{"formula": "HoMnO3", "sg": "Pnma", "xc": "HSE06", "remark": "4f levels left out", "calculated least direct gap [eV]": 1.93, "experimental value": "HoMnO3 (P63cm): optical gap 1.35 eV (powder, absorption edge)"}
{"formula": "rhombohedral CsAsP₂O₈", "sg": "R3̄, #148", "xc": "r2SCAN", "calculated least direct gap [eV]": 4.36}
{"formula": "C13H14Cl2N4OZn", "sg": "P2/c", "xc": "HSE06", "calculated least direct gap [eV]": 4.62, "calculated band gap with spin-orbit coupling [eV]": 4.61}
{"formula": "monoclinic Cs₂K₃OsO₆", "sg": "C2/m, #12", "xc": "r2SCAN", "calculated least direct gap [eV]": 0.28, "calculated band gap with spin-orbit coupling [eV]": 0.22}
{"formula": "orthorhombic K₄OBrCl", "sg": "Cmcm, #63", "xc": "r²SCAN+rVV10", "calculated least direct gap [eV]": 1.28}
{"formula": "rhombohedral Pa₂O₂SeS₂", "sg": "R3̄m, #166", "xc": "HSE06", "calculated least direct gap [eV]": 1.49, "calculated band gap with spin-orbit coupling [eV]": 1.22, "calculated least direct gap with spin-orbit coupling [eV]": 1.22}
{"formula": "cubic RhSbTe", "sg": "P2₁3, #198", "xc": "HSE06", "calculated least direct gap [eV]": 0.99, "calculated band gap with spin-orbit coupling [eV]": 0.73, "calculated least direct gap with spin-orbit coupling [eV]": 0.97}
{"formula": "trigonal CdScNpO₆", "sg": "P3̄1c, #163", "xc": "HSE06", "calculated least direct gap [eV]": 2.93, "calculated band gap with spin-orbit coupling [eV]": 2.58, "calculated least direct gap with spin-orbit coupling [eV]": 2.67}
{"formula": "monoclinic Li₅NbO₅", "sg": "C2/m, #12", "xc": "HSE06", "calculated least direct gap [eV]": 4.77, "calculated band gap with spin-orbit coupling [eV]": 4.63}
{"formula": "orthorhombic LiBiO₂", "sg": "Ibam, #72", "xc": "GW (G0W0@r²SCAN)", "calculated least direct gap [eV]": 3.74, "quasiparticle weight at valence top": 0.76, "quasiparticle weight at conduction bottom": 0.81, "calculated band gap with spin-orbit coupling [eV]": 3.55, "calculated least direct gap with spin-orbit coupling [eV]": 3.57}
{"formula": "orthorhombic Ba₂Al₂O₅", "sg": "Imma, #74", "xc": "GW (G0W0@r²SCAN)", "calculated least direct gap [eV]": 4.84, "quasiparticle weight at valence top": 0.78, "quasiparticle weight at conduction bottom": 0.85, "calculated band gap with spin-orbit coupling [eV]": 4.84, "calculated least direct gap with spin-orbit coupling [eV]": 4.84}
{"formula": "orthorhombic Rb₂TlCl₃", "sg": "Immm, #71", "xc": "HSE06", "calculated least direct gap [eV]": 4.99, "calculated band gap with spin-orbit coupling [eV]": 4.46, "calculated least direct gap with spin-orbit coupling [eV]": 4.54}
{"formula": "monoclinic CeCl₂F", "sg": "C2/c, #15", "xc": "r²SCAN+U", "calculated least direct gap [eV]": 2.01}
{"formula": "triclinic AuGaBrCl₃", "sg": "P1, #1", "xc": "HSE06", "calculated least direct gap [eV]": 4.71, "calculated band gap with spin-orbit coupling [eV]": 3.60, "calculated least direct gap with spin-orbit coupling [eV]": 4.50}
{"formula": "C5H5N3O", "sg": "P21/c", "xc": "r²SCAN+rVV10", "calculated least direct gap [eV]": 3.05}
{"formula": "orthorhombic Ba₂ZrSeS₃", "sg": "Immm, #71", "xc": "HSE06", "calculated least direct gap [eV]": 1.37, "calculated band gap with spin-orbit coupling [eV]": 1.24}
{"formula": "orthorhombic CaPdPt₂O₆", "sg": "Cmmm, #65", "xc": "GW (G0W0@r²SCAN)", "calculated least direct gap [eV]": 1.46, "quasiparticle weight at valence top": 0.72, "quasiparticle weight at conduction bottom": 0.73, "calculated band gap with spin-orbit coupling [eV]": 1.47, "calculated least direct gap with spin-orbit coupling [eV]": 1.47}
{"formula": "tetragonal K₂(N₃)I", "sg": "P4/mbm, #127", "xc": "HSE06", "calculated least direct gap [eV]": 5.28, "calculated band gap with spin-orbit coupling [eV]": 4.94, "calculated least direct gap with spin-orbit coupling [eV]": 4.94}
{"formula": "rhombohedral Ca₂NiTiO₆", "sg": "R3̄, #148", "xc": "HSE06", "calculated least direct gap [eV]": 2.10, "calculated band gap with spin-orbit coupling [eV]": 2.06}
{"formula": "monoclinic strontium chromite (SrCrO₃)", "sg": "P2₁/m, #11", "xc": "HSE06", "calculated least direct gap [eV]": 1.93}
{"formula": "Li2YNpS4", "sg": "P2/m", "xc": "HSE06", "calculated least direct gap [eV]": 1.87}
{"formula": "triclinic C₁₅H₁₈N₄", "sg": "P1̄, #2", "xc": "HSE06", "calculated least direct gap [eV]": 2.34, "calculated band gap with spin-orbit coupling [eV]": 2.31}
{"formula": "Ca2CoNb2O8", "sg": "C2/c", "xc": "r²SCAN+U", "calculated least direct gap [eV]": 3.17}
{"formula": "monoclinic CsRbNiI₄", "sg": "P2₁/m, #11", "xc": "r²SCAN+U+rVV10", "calculated least direct gap [eV]": 1.86, "calculated band gap with spin-orbit coupling [eV]": 1.62}